formula  space group  system  method  remark  result  observed
antifluorite Li<sub>2</sub>Se  -  -  PBE  without LO-TO splitting  highest optical phonon frequency at Γ 339 1/cm  -
InGa3TeSe3  P3m1  -2.4% biaxial strain in the (0001) plane  PBEsol+D3(BJ)  -  electron effective mass 0.10 m_0  -
In<sub>2</sub>ScAlO<sub>6</sub>  #187  -  SevenNet-0 (machine-learned potential)  -  shear modulus (VRH average) 62.88 GPa; Young's modulus (Voigt–Reuss–Hill average) 167.8 GPa; stiffness matrix element C11 256.7 GPa; stiffness matrix element C12 154.8 GPa; stiffness matrix element C13 112.4 GPa; stiffness matrix element C33 254.2 GPa  -
NaLa<sub>2</sub>FeO<sub>6</sub>  #148  biaxially strained by +1% in the (11-20) plane  PBEsol  -  directionally averaged hole effective mass (harmonic mean) 4.171 m_0; maximum local spin moment 2.319 μB; strain energy E<sub>s</sub> 1.336 meV atom⁻¹; average of the two in-plane principal stresses (tension taken as positive) 1.714 GPa  -
CuAu-I ordered In<sub>0.5</sub>Ga<sub>0.5</sub>As  -  -  PET-MAD-S 1.6 (machine-learned potential)  -  average volume per atom 26 Å³/atom  -
HfSnSe<sub>4</sub>  -  ultrathin sheet  LDA  doubtful: it includes the strain energy of another functional's geometry  ΔH<sub>f</sub> -0.7 eV per atom  -
fluorite-type CoSi<sub>2</sub>  -  biaxially strained by -1.5% in the (110) plane  PBE  -  average DOS within approximately ±0.2 eV of the Fermi level 0.335 states/eV per atom; Fermi-surface average of v<sub>F</sub> 7.495 10⁵ m/s  -
AgLi<sub>2</sub>CuS<sub>2</sub>  #187  under 4 GPa  PBEsol  -  relative change in volume ΔV/V<sub>0</sub> -7.518 %  -
Ca<sub>3</sub>PBi  #187  -  PBE+D3(BJ)  -  average volume per atom 35 Å³/atom  -
rubidium-intercalated graphite (RbC<sub>8</sub>)  -  under 16 GPa  r²SCAN  -  longest Rb–neighbour distance in the first coordination sphere 2.859 Å; relative change in volume ΔV/V<sub>0</sub> -16.62 %  -
ordered CdSe<sub>0.25</sub>Te<sub>0.75</sub>  #156  biaxially strained by +2% in the (0001) plane  PBEsol  -  directionally averaged hole effective mass (harmonic mean) 0.141 m_0; strain energy E<sub>s</sub> 5.407 meV atom⁻¹; average of the two in-plane principal stresses (tension taken as positive) 1.407 GPa  -
Nb3Ir  Pm-3n  +1.2% biaxial strain in the (001) plane  PET-OMAD-S (machine-learned potential)  -  average volume per atom 17 Å³/atom  unstrained Nb3Ir (Pm-3n): volume = 16.92 Å³/atom (diffraction)
SnV<sub>2</sub>CGe<sub>2</sub>  #156  -  RPBE  -  average DOS within approximately ±0.2 eV of the Fermi level 0.743 states/eV per atom  -
PdNi<sub>2</sub>  #194  -  PET-OMat-S (machine-learned potential)  -  ΔH<sub>f</sub> 0.2 eV per atom  -
MoSi2C3  Imm2  -1.5% uniaxial strain along [100]  MACE-MPA-0 (machine-learned potential)  -  average volume per atom 11 Å³/atom  -
AlGaB<sub>2</sub>N<sub>4</sub>  #38  -  HSE06@PBE  -  calculated E<sub>gap</sub> 4.5 eV  -
TaGe  #225  -  optB86b-vdW  -  ΔH<sub>f</sub> 0.1 eV per atom  -
HfSSe  -  sheet, +2.4% biaxial strain in its plane  HSE06@PBE  -  calculated minimum direct band gap 2.009 eV  -
orthorhombic GeS  #62  -2% [001] uniaxial strain  LDA  -  average volume per atom 19 Å³/atom  unstrained GeS (Pnma): volume = 20.48 Å³/atom (diffraction)
CoPtAl<sub>2</sub>  #225  in the unit cell of CoNiAl<sub>2</sub>  MACE-MPA-0 (machine-learned potential)  -  shear modulus (VRH average) 92.06 GPa; Young's modulus (Voigt–Reuss–Hill average) 251.9 GPa; stiffness matrix element C11 376.4 GPa; stiffness matrix element C12 290.1 GPa; stiffness matrix element C44 151.9 GPa; isotropic Poisson ratio (VRH) 0.368  -
FePt<sub>3</sub>  #123  +2.25% (001) biaxial strain, out-of-plane dimension fixed  LAK  -  net spin moment 0.0 Bohr magnetons per atom  unstrained FePt3 (disordered, Fm-3m): saturation moment per atom = 1 μB (disordered by plastic deformation, 24.9 at.% Fe)
MgHfO<sub>3</sub>  #161  -  PBE  -  calculated E<sub>gap</sub> 5.2 eV  -
Pb6S3SeTe2  C2/m  -  PBE  -  shear modulus (VRH average) 26.34 GPa; Young's modulus (Voigt–Reuss–Hill average) 66.34 GPa; isotropic Poisson ratio (VRH) 0.260; polycrystalline longitudinal sound velocity 3.253 km s⁻¹; isotropic aggregate V<sub>S</sub> 1.853 km s⁻¹  -
PtCdSeTe  P4/mmm  -  SCAN  -  average DOS within approximately ±0.2 eV of the Fermi level 0.334 states/eV per atom; Fermi-surface average of v<sub>F</sub> 10.14 10⁵ m/s  -